Crystal	Symmetry	Case	expt.	Method	Remark	Result
GaHSe	P1	-	-	MACE-MPA-0+D3(BJ) (machine-learned potential)	doubtful	V/N 20.3 Å^3/atom
MnTe	I-4m2	-	MnTe (P63/mmc): volume 26.62 Å³/atom (diffraction)	LDA+U	-	V/N 30.8 Å^3/atom
tetragonal Ge₂Mo	-	-3.6% strain along the [100] axis, no transverse cell relaxation	-	PBEsol	without LO-TO splitting	highest phonon wavenumber at q = 0 (without LO–TO splitting) 272 cm-1
GaHfPdRu	I4̄m2	-	-	r²SCAN	-	E_form -0.69 eV per atom
BiNaO₆Zr₂	R3	-	-	PBEsol	-	static dielectric constant 33.6
AgAl₇	Cmmm	-	-	PBEsol	doubtful	density of states within about 0.2 eV of the Fermi energy 0.330 states/eV per atom
SbTe	I4/mmm	-	-	r²SCAN-L	-	V/N 32.2 Å^3/atom
full-Heusler Co₂MnSn	-	-	-	LDA	without LO-TO splitting	highest phonon wavenumber at q = 0 (without LO–TO splitting) 255 cm-1